First-principles data

AM05 run on calcium dichloride (Fm-3m), +3% (001) biaxial strain finished: lowest optical phonon at the zone centre (negative if imaginary) = 119.8 cm⁻¹, mean electronic relative permittivity = 3.083, long-wavelength refractive index (mean over directions) = 1.756, birefringence (extraordinary less ordinary index) = -0.005 [expt.: unstrained CaCl2 (hydrophilite, Pnnm): refractive index 1.605 (at 589 nm)]
WC run on CTaZr (P3m1) finished: density of states within about 0.2 eV of the Fermi level = 0.982 states/eV per atom, mean Fermi velocity = 2.819 10⁵ m/s
PET-OMat-S (machine-learned potential) run on FeNiP (Pm), -1% (010) biaxial strain finished: volume = 10.9 Å³ per atom
LDA run on ordered Sn0.25Si0.75 (Pmn21) finished: calculated smallest direct gap = 0.182 eV
PBEsol run on EuTl2 (P63/mmc) finished: energy of formation = -0.39 eV per atom
MACE-MPA-0 (machine-learned potential) run on ordered HfS1.5Te0.5 (Ima2) finished: energy of formation = -1.38 eV per atom
PBE+D3(BJ) run on Bi2O6Te (R-3) finished: hole mass (harmonic mean over directions) = 5.275 m_e
PBEsol run on H3HfMg (Cmcm) finished: volume = 10.1 Å³ per atom
PBE run on Zr3Fe4Sb2 (P-62m), at 6 GPa finished: density of states within about 0.2 eV of the Fermi level = 0.773 states/eV per atom
MACE-MPA-0 (machine-learned potential) run on perovskite-type rubidium niobate (Amm2) finished: energy of formation = -2.53 eV per atom
HSE06+D3(BJ) run on elpasolite Cs2LiYCl6 (Fm-3m), at 6 GPa finished: calculated smallest direct gap = 6.222 eV [expt.: Cs2LiYCl6 (Fm-3m) at ambient pressure: band gap 7.5 eV (estimate from optical spectroscopy)]
PBEsol run on Cd2Cu2N (P4/mmm) finished: density of states within about 0.2 eV of the Fermi level = 0.368 states/eV per atom